First-principles data

* Hf2AlC MAX phase in P63/mmc: PET-MAD-S 1.6 (machine-learned potential) bulk modulus K 133 GPa
* PtNiCu₃Al₅ in P4mm: BEEF-vdW enthalpy of formation -0.43 eV atom⁻¹
* BaCaMg₄As₄ in Cmmm: PET-OMAD-S (machine-learned potential) (remark: without LO-TO splitting) maximum zone-center phonon frequency (no LO-TO splitting) 354 cm-1
* Ga2Al4AsSb5 in Pmm2: DFT (PBEsol) calculated VBM–CBM gap 0.54 eV
* RbNa₂Au₃BiP in R3m: SevenNet-0 (machine-learned potential) (remark: doubtful: it relaxed to a cell whose proportions differ from the given one's by over 8%) shear modulus (VRH average) 7.10 GPa, polycrystalline Young's modulus (Hill) 18.93 GPa, stiffness matrix element C11 33.13 GPa, stiffness matrix element C12 18.67 GPa, stiffness matrix element C13 14.00 GPa, stiffness matrix element C33 19.58 GPa
* ScNi₄Li in F4̄3m: SevenNet-l3i5 (machine-learned potential) volume 12.9 Å³ per atom
* FeCo8 in I4/mmm: PBEsol+DMFT maximum dynamically screened moment of a d shell in the paramagnetic state 1.674 Bohr magnetons, highest instantaneous on-site magnetic moment of the d electrons 2.336 Bohr magnetons, quasiparticle mass enhancement 2.268
* CrNi₂ in Pnma: HSE06 hybrid DFT volume 10.5 Å³ per atom
* Ti2IrAl5 in C2/m: HSE06 hybrid DFT volume 15.3 Å³ per atom
* LiCuAl₂Se₂S₂ in C2: r2SCAN meta-GGA volume 20.5 Å³ per atom
* C₆N₆S₃ in P2₁/m: HSE06+D3(BJ) calculated lowest direct bandgap 1.748 eV
* MgGeAs₂ in I4̄2d, under 0.5 GPa: DD-PBE0 calculated VBM–CBM gap 1.23 eV
* Pd₅Pt in P6̄2m, at the lattice parameters of Pd₅Ni: HSE06 hybrid DFT calculated VBM–CBM gap 0.00 eV
* NpP₂ in P4/nmm: DFT (PBEsol) mass density 9.515 g/cm³, mean nearest-neighbour distance 2.665 Å, cell length a 3.719 Å, c-axis lattice parameter 7.545 Å, mean first-shell distance at the P site 2.718 Å
* hexagonal WO₃ in P6/mmm, +1% biaxial strain parallel to (112̄0): r2SCAN meta-GGA volume 15.3 Å³ per atom; vs lab value: unstrained WO3 (P6/mmm): volume 14.99 Å³/atom (diffraction)
* KLi₃H₄Se₄ in P2: DFT (PBEsol) harmonic average of the effective mass of holes over crystal directions 0.987 mₑ
* Ti2RuNi2Ga5 in P4/mmm: PET-OMat-S (machine-learned potential) stiffness matrix element C44 84.86 GPa, Poisson's ratio (Voigt–Reuss–Hill average) 0.306, longitudinal wave speed cL in a polycrystal 5.250 km/s, transverse wave speed cT in a polycrystalline solid 2.775 km/s, ΘD (elastic) 382.0 K
* MoMnFeZn in F4̄3m: DFT-LDA volume 11.8 Å³ per atom
* S in Pnnm, +2.4% biaxial strain in the (010) plane: rev-vdW-DF2 volume 26.3 Å³ per atom; vs lab value: unstrained S (Pnnm): volume 26.05 Å³/atom (diffraction)
* Ca₂VO₄ in I4/mmm: PET-OMat-S (machine-learned potential) volume 12.6 Å³ per atom
* Be2Cd3SSe4 in I-4m2: HSE06 hybrid DFT calculated lowest direct bandgap 2.003 eV
* NaBaTiBiO₆ in F4̄3m, under biaxial strain of +1% in the (001) plane, other dimensions fixed: SevenNet-0+D3(BJ) (machine-learned potential) E(ε) − E(0) 2.684 meV/atom, mean in-plane normal stress in the tension-positive convention 3.068 GPa
* Ni3AuSn2 in P63/mmc, +1.5% biaxial strain in the (0001) plane: vdW-DF2 near-Fermi-level density of states (DOS, window half-width ≈ 0.4 eV) 0.559 states/eV per atom
* GdPd2Al3 in P6/mmm: DFT (PBEsol) cell length a 5.357 Å, c-axis lattice parameter 4.190 Å, mass density 7.193 g/cm³, mean nearest-neighbour distance 2.685 Å; vs lab value: a = 5.392, c = 4.194 Å (diffraction)
* post-perovskite CaPtO₃: DFT (PBEsol) ΘD (elastic) 445.8 K
* LaMnSi₂ in Cmcm: DFT (PBEsol) mass density 5.781 g/cm³, mean nearest-neighbour distance 2.538 Å, cell length a 4.108 Å, unit-cell parameter b 17.52 Å, c-axis lattice parameter 3.991 Å, average distance from the Mn site to its 4 nearest neighbors 2.362 Å; vs lab value: a = 4.191, b = 17.68, c = 4.073 Å (293 K, diffraction, on the paper's own axes)
* Mg4CuPdGe2 in P-6m2, +2% uniaxial strain along [1-100]: DFT (PBEsol) near-Fermi-level density of states (DOS, window half-width ≈ 0.2 eV) 0.351 states/eV per atom, E(ε) − E(0) 1.159 meV/atom, tension-positive uniaxial stress 1.205 GPa
* PbLiSeF in P4/nmm: WC enthalpy of formation -1.43 eV atom⁻¹
* LuCuCdAs₂ in P3m1: DFT (PBEsol) lowest Γ-point phonon frequency excluding acoustic modes (imaginary reported as negative) 58.71 cm-1
* HfGeO₄ in I4̄m2: SevenNet-l3i5+D3(BJ) (machine-learned potential) (remark: without LO-TO splitting) maximum zone-center phonon frequency (no LO-TO splitting) 716 cm-1
* Cd₃Bi₂S₂Cl₈ in C2/m: rev-vdW-DF2 conduction-band effective mass 0.76 mₑ
* B-Ta₂O₅, +1.5% biaxial strain parallel to (001): r2SCAN meta-GGA volume 12.2 Å³ per atom; vs lab value: unstrained Ta2O5 (Pmmm): volume 12.73 Å³/atom (diffraction)